DFT results

[r²SCAN+rVV10] ethylene glycol (C₂H₆O₂): volume = 7.4 A^3/atom
[PET-OMat-S (machine-learned potential)] triclinic Sc₄CSeS₂ (P1̄), (001)-plane biaxial strain: +2.4%: volume = 17.8 A^3/atom
[PBEsol] orthorhombic molybdenum iron boride MoFe₂B₄ (Immm), (001)-plane biaxial strain: -2%: volume = 7.9 A^3/atom [measured: unstrained MoFe2B4 (Immm): volume 8.47 Å³/atom (diffraction)]
[r2SCAN] orthorhombic calcium lead selenide Ca₃PbSe₄ (Imma): volume = 27.2 A^3/atom
[SevenNet-0 (machine-learned potential)] hexagonal Ce-Zn-In compound CeZnIn (P6₃/mmc), (112̄0)-plane biaxial strain: +2.25%: volume = 23.9 A^3/atom
[SevenNet-l3i5 (machine-learned potential)] tetragonal Mn-Sn compound MnSn₂ (I4/mcm), uniaxial strain ε = +0.8% along [001]: volume = 19.9 A^3/atom [measured: unstrained MnSn2 (I4/mcm): volume 20.13 Å³/atom (diffraction)]
[PET-MAD-S 1.6 (machine-learned potential)] tetragonal Cs₂CAs₂ (I4/mmm): volume = 54.1 A^3/atom
[BLYP] tetragonal La-Rh-Pt-Sn compound La₂RhPt₃Sn₄ (P4̄m2), P = 4 GPa: volume = 23.5 A^3/atom